Crystal, Symmetry, System, Functional, Remark, Result, experiment
Hf₂ZrC₃, "P3̄m1, no. 164", -, DFT-PBEsol, -, crystal density 10.82 g/cm3; average nearest-neighbour interatomic distance 2.309 angstrom; a 3.272 angstrom; cell parameter along the c axis 8.013 angstrom; average nearest-neighbor distance at the 6-coordinate Zr site 2.328 angstrom, -
CuInTe₂, "I4̄2d, no. 122", -, DFT-PBEsol, -, crystal density 6.087 g/cm3; average nearest-neighbour interatomic distance 2.619 angstrom; a 6.180 angstrom; cell parameter along the c axis 12.39 angstrom; average nearest-neighbor distance at the 4-coordinate In site 2.816 angstrom, "density = 6 g/cm³ (chalcopyrite), a = 6.179, c = 12.365 Å (chalcopyrite, 298 K)"
Ba₂SrTi₃O₉, "Pm, no. 6", -, MACE-MPA-0 (machine-learned potential), -, atomic volume 13.1 Å^3/atom, -
wurtzite MgTe, "P6₃mc, no. 186", -, DFT-PBEsol, -, calculated E_gap 2.25 eV, "band gap = 3.49 eV (β, wurtzite, direct)"
PbCaHf2O6, P4/mmm, at 6 GPa, DFT-PBEsol, -, atomic volume 13.2 Å^3/atom, -
Cd₂CrMoO₈, "I4̄m2, no. 119", -, DFT (r2SCAN), doubtful, me* 4.08 mₑ, -
Ga₂CS, "R3m, no. 160", -, DFT-PBE, -, min. optical phonon freq. at Γ (imag. as negative) 101.3 cm^-1, -
Sr₂CuO₃, "Immm, no. 71", -1.6% biaxial strain in the (001) plane, DFT-PBE, -, calculated E_gap 0.00 eV, "unstrained Sr2CuO3 (single-chain cuprate, Immm): band gap = 1.5 eV"
SnSi4C3Ge2, P3m1, -, rev-vdW-DF2, -, N(E) within ~0.2 eV of EF 0.220 states/eV per atom, -
Be4TiV, F-43m, +1.6% biaxial strain in the (110) plane, DFT-PBEsol, -, N(E) within ~0.2 eV of EF 0.739 states/eV per atom; spin polarization around the Fermi energy -45.91 %; maximum atom-resolved spin moment 1.367 Bohr magnetons; strain energy Es 4.480 meV atom⁻¹; average of the two in-plane principal stresses (tension taken as positive) 4.811 GPa, -
W₂MoReS₈, "Pmm2, no. 25", +1.5% uniaxial strain along [100], PBE+D3(BJ), -, calculated E_gap 0.00 eV, -
Cs₂CuScCl₆, "P3̄m1, no. 164", "-1.5% biaxial strain in the (11-20) plane, other dimensions held", SevenNet-l3i5 (machine-learned potential), -, strain energy Es 0.945 meV atom⁻¹; average of the two in-plane principal stresses (tension taken as positive) -0.720 GPa, -
MnFeNi₆, "P4/mmm, no. 123", +1.2% biaxial strain in the (110) plane, MACE-MPA-0 (machine-learned potential), -, atomic volume 11.5 Å^3/atom, -
Ti₃Cr₇Si₆, "P6̄2m, no. 189", -, DFT-PBE, -, ΔEf -0.45 eV atom⁻¹, -
SrAg₄SbBi, "R3m, no. 160", -, SevenNet-0 (machine-learned potential), -, atomic volume 24.8 Å^3/atom, -
fcc Cu, -, -, GFN1-xTB (tight binding), -, arithmetic mean of the Voigt and Reuss shear moduli 17.79 GPa; modulus of elasticity (Hill average) 49.33 GPa; elastic stiffness c11 86.64 GPa; elastic stiffness c12 65.00 GPa; elastic stiffness c44 24.83 GPa, "shear modulus = 46.4 GPa (fcc), Young's modulus = 130 GPa (fcc), C11 = 168.3 GPa (single crystal, 298 K), C12 = 121.4 GPa (cubic, single crystal, 298 K), C44 = 75.7 GPa (fcc)"
Ti6Ni16Ge7, Fm-3m, +1.2% biaxial strain in the (110) plane, PET-MAD-S 1.6 (machine-learned potential), -, atomic volume 12.6 Å^3/atom, -
Zr2N2O, P1, -, HSE06@PBE, -, calculated E_gap 3.27 eV, -
TiSi₂O₆, "C222, no. 21", -, DFT-PBEsol, -, calculated E_gap 4.10 eV, -
Mg4Zr2SnSiN8, P1, -, HSE06@PBE, -, calculated E_gap 3.50 eV, -
AlBiSc₂O₆, "R32, no. 155", -, DFT-PBE, -, ΔEf -2.60 eV atom⁻¹, -
ordered Ge₀.₅Si₀.₅O₂, "C222₁, no. 20", -, MACE-MPA-0 (machine-learned potential), -, atomic volume 15.7 Å^3/atom, -
ordered In₀.₈Al₀.₂P, "R3m, no. 160", -, GFN1-xTB (tight binding), -, elastic stiffness c44 23.74 GPa, -
Mn₃Zn₅O₈, "Cm, no. 8", -, PBE+U, -, maximum atom-resolved spin moment 4.560 Bohr magnetons, -
ZnO, "P6₃mc, no. 186", -, HSE06@PBE, -, calculated lowest direct band-gap energy E_dir 2.507 eV, "ZnO (wurtzite, P63mc): band gap = 3.2 eV"
AgNaClBr, "P3m1, no. 156", -, PET-OMat-S (machine-learned potential), -, atomic volume 31.2 Å^3/atom, -
ordered Mg₀.₂₅Cd₀.₅Zn₀.₂₅Se, "I4̄, no. 82", "+2.4% biaxial strain in the (001) plane, other dimensions held", DFT-PBE, -, calculated E_gap 0.93 eV, -
ordered AlP₀.₅Sb₀.₅, "R3m, no. 160", -, DFT-PBEsol, -, atomic volume 24.6 Å^3/atom, -
ordered K₀.₅Na₀.₅H, "P4/mmm, no. 123", +1.5% shear strain between [110] and [001], PET-OMat-S (machine-learned potential), without LO-TO splitting, highest Γ-point phonon frequency 797 cm^-1, -
3R beta-In₂Se₃, -, -, r2SCAN+D3(BJ), -, atomic volume 25.5 Å^3/atom, volume = 27.85 Å³/atom (diffraction)
SnSi₂O₆, "C2, no. 5", +1.5% biaxial strain in the (001) plane, DFT-PBEsol, -, strain energy Es 0.828 meV atom⁻¹; average of the two in-plane principal stresses (tension taken as positive) 0.825 GPa, -
ordered Sr₀.₅Ca₀.₅TaO₃, "Imm2, no. 44", -3.6% biaxial strain in the (001) plane, PET-OMAD-S (machine-learned potential), -, strain energy Es 26.55 meV atom⁻¹; average of the two in-plane principal stresses (tension taken as positive) -9.793 GPa, -